{"compound": "ordered BaZr0.5Ti0.5O3", "space_group": "Fm-3m", "method": "PET-OMAD-S (machine-learned potential)", "total-energy difference E − E_P4mm [meV atom⁻¹]": -1.30}
{"compound": "cubic double perovskite ScPb2SbO6", "system": "(001) biaxial strain, ε = +1.5%", "method": "PBE", "calculated minimum vertical band gap [eV]": 2.491}
{"compound": "TiCuAl2", "space_group": "Imm2", "system": "under uniaxial strain of +4.5% in the [010] direction, other dimensions fixed", "method": "EAM (force field)", "remark": "doubtful: it relaxed to a cell whose proportions differ from the given one's by over 8%", "strain energy per atom [meV atom⁻¹]": 13.17, "stress along the uniaxial loading direction (positive for tension) [GPa]": 5.657}
{"compound": "K2NaAlF6", "space_group": "Fm-3m", "system": "(110) biaxial strain, ε = +1%", "method": "revPBE+D3(BJ)", "volume [Å³ per atom]": 14.0, "measured": "unstrained K2NaAlF6 (Fm-3m): volume = 13.36 Å³/atom (diffraction)"}
{"compound": "ZrSiO4", "space_group": "Cmmm", "method": "revTPSS", "volume [Å³ per atom]": 10.4, "measured": "ZrSiO4 (I41/amd): volume = 10.94 Å³/atom (diffraction)"}
{"compound": "ScAlN2", "space_group": "R-3m", "method": "r2SCAN+D3(BJ)-ATM", "volume [Å³ per atom]": 9.7}
{"compound": "ReO3-type WO3", "system": "(001) biaxial strain, ε = +0.5%", "method": "PBEsol", "calculated minimum vertical band gap [eV]": 1.559, "measured": "unstrained WO3 (P21/c): smallest direct gap = 3.5 eV (direct optical gap, photoelectrochemical)"}
{"compound": "BaSnO2S", "space_group": "P4/mmm", "system": "pressurized to 3 GPa", "method": "PBEsol", "unit cell dimension a [Å]": 4.192, "c lattice constant [Å]": 4.903, "D_calc [g/cm³]": 6.170, "average nearest-neighbor distance ⟨dNN⟩ [Å]": 2.341, "average Ba-site bond length (12 nearest neighbors) [Å]": 3.138}
{"compound": "ordered ZnSe0.5Te0.5", "space_group": "R3m", "system": "uniaxial strain ∥ [0001]: +2%", "method": "CHGNet 0.3.0 (machine-learned potential)", "lowest zone-center optical phonon frequency (negative if imaginary) [cm^-1]": 35.29}
{"compound": "SnGeSi10", "space_group": "Cm", "method": "PBE", "unit cell dimension a [Å]": 20.53, "lattice parameter b [Å]": 3.947, "c lattice constant [Å]": 6.844, "D_calc [g/cm³]": 2.998, "average nearest-neighbor distance ⟨dNN⟩ [Å]": 2.380, "β (conventional cell) [degrees]": 109.4}
{"compound": "wurtzite CdS", "space_group": "P6_3mc", "method": "PET-OMAD-S (machine-learned potential)", "C44 [GPa]": 14.49, "VRH Poisson's ratio": 0.374, "speed of sound (longitudinal, polycrystalline) [km s⁻¹]": 4.121, "polycrystalline transverse sound velocity [km s⁻¹]": 1.851, "Debye temperature (elastic) [K]": 213.3, "measured": "C44 = 15.04 GPa (wurtzite), Poisson's ratio = 0.38 (hexagonal, polycrystal, 293 K), longitudinal speed of sound = 4.5 km/s (300 K), transverse speed of sound = 1.76 km/s, Debye temperature = 219 K"}
{"compound": "Cd3Se2Te", "space_group": "Cmc2_1", "system": "uniaxial strain ∥ [100]: -2.4%", "method": "r²SCAN", "remark": "without LO-TO splitting", "top zone-centre optical mode [cm^-1]": 186}
{"compound": "TaWC", "space_group": "P3m1", "method": "PBEsol", "Debye temperature (elastic) [K]": 463.8}
{"compound": "ordered CrCl1.5I1.5", "space_group": "Amm2", "system": "same cell size and shape as Ti2Cl3I3", "method": "rev-vdW-DF2", "net spin moment [μB per atom]": 0.75}
{"compound": "Ga2AlN3", "space_group": "P3m1", "method": "WC", "effective mass of electrons [m_0]": 0.19}
{"compound": "Mo2GaC MAX phase", "space_group": "P6_3/mmc", "method": "PBEsol", "unit cell dimension a [Å]": 3.036, "c lattice constant [Å]": 13.07, "D_calc [g/cm³]": 8.714, "average nearest-neighbor distance ⟨dNN⟩ [Å]": 2.262, "d_min(Mo–first shell) [Å]": 2.103, "largest Mo–ligand distance in the first coordination shell [Å]": 2.103, "measured": "a = 3.01, c = 13.18 Å (MAX phase), density = 8.79 g/cm³ (theoretical density from lattice parameters)"}